According to rVV10, HgTe (F-43m) has an average volume per atom of 37.4 A^3/atom. In the lab, HgTe (F-43m) shows a volume of 33.85 Å³/atom (diffraction). At the AM05 level, monoclinic Ba2SrWO6 (C2/m) shows an average volume per atom of 15.8 A^3/atom. According to HSE06, rhombohedral PtAlO2 (R-3m) has a ΔE_f of -2.11 eV atom⁻¹. At the r²SCAN level, trigonal RbPtO6Br (P312) (fixed RbPtO6I cell) shows a lowest q = 0 optical phonon frequency ν_opt (minus sign if imaginary) of 62.23 cm-1, an ε_∞ (isotropic average) of 5.019 and an orientationally averaged refractive index in the long-wavelength limit of 2.240. According to r2SCAN+SOC, CoPdCu2N (P4/mmm) has a largest local spin magnetic moment μ_spin of 1.635 μ_B and a largest orbital moment magnitude on any atom of 0.107 μ_B. According to r²SCAN, tetragonal Lu2N (I41/amd) has an average volume per atom of 18.6 A^3/atom. According to HSE06+BSE, monoclinic ordered Ga0.25Al0.75N (C2/m) ((001) biaxial strain, ε = -0.5%) has a refractive index n at 589 nm with electron-hole interaction of 2.397. At the r²SCAN level, monoclinic TlAlPAs (Cc) shows a ΔE_f of -0.28 eV atom⁻¹. According to PBEsol, trigonal SrScZn2Ga2 (P-3m1) has a ΔE_f of -0.50 eV atom⁻¹. According to rVV10, BiSbTe2S (P2/m) has a Hill-averaged shear modulus G_H of 19.53 GPa, a VRH Young's modulus of 49.27 GPa, a maximum zone-centre vibrational frequency of the computational cell of 191.7 cm-1, an energy of mixing ΔE_mix (reference states: Bi2Te2S and Sb2Te2S, both in space group R-3m) of 1.312 meV/atom and a ν (Hill average) of 0.262. According to HSE06, WIr2Ni (P4/mmm) has an elastic modulus C13 of 262.8 GPa, an elastic modulus C33 of 526.4 GPa, an elastic modulus C44 of 155.1 GPa, a ν (Hill average) of 0.317, a polycrystalline longitudinal sound velocity of 5.282 km s⁻¹ and a transverse elastic wave velocity in the polycrystal of 2.733 km s⁻¹. According to PBEsol, orthorhombic Ag6BiSb (Pmm2) has a ΔE_f of 0.04 eV atom⁻¹. According to LMBJ, tetragonal SbAlO2S (P4mm) has an average electron effective mass of 0.46 m0. At the PBEsol level, tetragonal LaRh2GaGe (I4mm) shows a density of electronic states g(E) within roughly 0.2 eV on either side of the Fermi level of 0.496 states/eV per atom, a Hill-averaged shear modulus G_H of 63.09 GPa, a VRH Young's modulus of 162.1 GPa, an elastic modulus C11 of 201.3 GPa, an elastic modulus C12 of 100.7 GPa and an elastic modulus C13 of 87.71 GPa. According to r2SCAN+rVV10, monoclinic AlB2N3 (Cm) (12 GPa) has an average volume per atom of 8.1 A^3/atom. At the LDA level, orthorhombic TaPd2 (Immm) ((001) biaxial strain, ε = +3.6%) shows a lowest q = 0 optical phonon frequency ν_opt (minus sign if imaginary) of 104.2 cm-1.